First-principles data

[derived from AMSET without the carriers' screening of phonons (r2SCAN's bands fitted to HSE06's, with spin-orbit coupling), and from the phonons' Boltzmann equation (r2SCAN)] CdGaSbS (Pmn21), temperature: 300: ZT_max (n-type, T = 900 K, κ_ph scaled from 300 K) = 0.23
[PBEsol] Y4BS3 (I4/mmm): magnetic moment per atom = 0.00 μB/atom
[r2SCAN+rVV10, with independent particles] LaRu3C (Pm-3m): film k at 365 nm = 1.89, refractive index n of the film at 365 nm = 3.07
[r2SCAN+rVV10] ordered FeSe1.5S0.5 (Pm): mass density = 6.78 g/cc, formation energy ΔE_cp relative to the most competing phases = 22 meV/atom, atomization energy per atom = 3.88 eV/atom
[r2SCAN] CdSnO3 (Pnma), (0 0 1)-oriented surface: surface formation energy = 1.37 J/m²
[PBEsol] ZrZn3 (Pm-3m): magnetic moment per atom = 0.00 μB/atom
[HSE06] Al2Nb2O7 (C2/m): magnetic moment per atom = 0.00 μB/atom
[r2SCAN] ordered W0.5Mo1.5N3 (P6_3/mcm), (11-22)-oriented surface: surface formation energy = 2.36 J/m²
[HSE06] Lu2Si2O7 (P4_12_12): calculated energy gap = 7.03 eV; vs experiment: Lu2Si2O7 (C2/m): optical gap 7.15 eV (10 K, exciton peak in synchrotron VUV luminescence excitation)
[full matrix elements in PBEsol, on HSE06's bands] WSeS (P-6m2), carriers: holes: mobility of holes computed using the full matrix elements = 800 cm² V⁻¹ s⁻¹
[r2SCAN+rVV10] ordered In0.5Al0.5As (R3m): magnetic moment per atom = 0.00 μB/atom
[HSE06] LiInSeS (P3m1), carriers: electrons: HSE06 minimum same-k energy spacing from the lowest conduction band to the next near the conduction band minimum (up to 5 eV) = 2.76 eV
[HSE06] LiRuAlH6 (R3): mean atomic volume = 9.3 Å^3/atom
[r2SCAN+rVV10] TaRe5Te8 (P1): formation energy = -0.19 eV/atom
[r2SCAN] Rh2Ir (Immm): formation energy = -0.03 eV/atom
[Boltzmann equation in PET-MAD, on a structure that the potential relaxed and DFT didn't] RbRaYWO6 (F-43m), temperature: 300: relative coherence contribution to the lattice thermal conductivity at 300 K (BTE, machine-learned potential) = 7.30 %, MLIP-BTE ratio of four-phonon to total scattering for heat-conducting modes at T = 300 K = 6.7 %, Λ_50 at 300 K (phonon BTE, MLIP) = 12.7 nm, aa component of the lattice thermal conductivity tensor at 300 K (phonon Boltzmann equation, ML interatomic potential) = 2.98 W/(m K), lattice thermal conductivity along the b axis at 300 K from the Boltzmann transport equation with a machine-learning potential = 2.98 W/(m K), κ_ph ∥ c (300 K, BTE, ML potential) = 2.98 W/(m K)